Computed values

zinc-blende InP (F-43m), +2% biaxial strain in the (111) plane, other dimensions held / GW (G0W0 from PBE) / calculated smallest direct gap: 0.943 eV; vs experimental value: unstrained InP (sphalerite, F-43m): band gap 1.35 eV (at Γ)
hexagonal diamond elemental silicon, +2.25% [1-100]/[11-20] shear strain / PET-MAD-S 1.6 (machine-learned potential) (remark: without LO-TO splitting) / highest zone-center phonon: 508 cm⁻¹; vs experimental value: unstrained Si (4-layer polytype, P63/mmc): highest zone-centre phonon 516 cm⁻¹ (powder, Raman at room temperature)
alpha-calcium difluoride, under an applied pressure of 8 GPa / GGA-PBE / bulk modulus: 113 GPa; vs experimental value: CaF2 (fluorite, Fm-3m) at ambient pressure: bulk modulus 84.1 GPa (298 K, adiabatic, from single-crystal elastic constants, pulse ultrasonic)
fluorite-type Ga2Pt (Fm-3m) / GGA-PBE / volume: 18.2 Å³ per atom; vs experimental value: volume 17.21 Å³/atom (diffraction)
trigonal titanium molybdenum germanide (TiMoGe) (P3m1) / r²SCAN / elastic constant C44: 44.88 GPa / Drude plasma energy (mean over directions): 3.208 eV / Drude plasma energy (in the basal plane): 3.073 eV / Drude plasma energy (along c): 3.463 eV / resistivity times mean free path, ρλ (mean over directions): 18.76 10⁻¹⁶ Ω m² / resistivity times mean free path, ρλ (in the basal plane): 17.77 10⁻¹⁶ Ω m²
aluminium nitride, under uniaxial strain of +1.5% in the [11-20] direction / PET-MAD-S 1.6 (machine-learned potential) / energy relative to the unstrained cell: 2.391 meV/atom / uniaxial stress, positive in tension: 4.813 GPa
trigonal InB2N2P (P3m1) / GGA-PBEsol / formation energy: -0.15 eV per atom
hexagonal yttrium gold oxide (YAuO2) (P63/mmc), fixed YAgO2 cell / PET-OMAD-S (machine-learned potential) / shear modulus (Hill average): 55.16 GPa / Young's modulus (Hill average): 143.5 GPa / elastic constant C11: 182.5 GPa / elastic constant C12: 57.22 GPa / elastic constant C13: 89.48 GPa / elastic constant C33: 284.1 GPa
tetragonal barium copper sulfide (BaCu2S2) (I4/mmm) / HSEsol / calculated smallest direct gap: 1.263 eV; vs experimental value: BaCu2S2 (α, Pnma): band gap 2.3 eV
L12 scandium trialuminide (Pm-3m), under an applied pressure of 15 GPa / GGA-PBE / density of states within about 0.2 eV of the Fermi level: 0.273 states/eV per atom / mean Fermi velocity: 8.382 10⁵ m/s
rhombohedral scandium yttrium gallium nitride (ScY2GaN4) (R-3m), fixed ScIn2GaN4 cell / GGA-PBEsol / mean distance to the nearest neighbour: 2.223 Å / mean distance from the Y site to its 6 nearest neighbours: 2.315 Å
trigonal yttrium gallium nitride (YGaN2) (P3m1), (11-20)-plane biaxial strain: -0.75% / mBJ / electron effective mass: 0.23 electron masses
cubic sodium antimony hexafluoride (Fm-3m), under an applied pressure of 6 GPa / PET-OMAD-S (machine-learned potential) / volume: 16.0 Å³ per atom; vs experimental value: NaSbF6 (Fm-3m) at ambient pressure: volume 17.13 Å³/atom (diffraction)
orthorhombic boron nitride (Fmm2), +3% (010) biaxial strain, out-of-plane dimension fixed / DFT-LDA / energy relative to the unstrained cell: 50.72 meV/atom / mean in-plane stress, positive in tension: 29.52 GPa
YLu3Ni4Sb4 (P-43m) / DFT-LDA (remark: doubtful: the gap is so narrow that the bands may be inverted) / electron effective mass: 0.69 electron masses
rutile tin(IV) oxide (P42/mnm) / GGA-PBEsol / electron effective mass: 0.18 electron masses; vs experimental value: electron mass 0.3 m_e (density-of-states)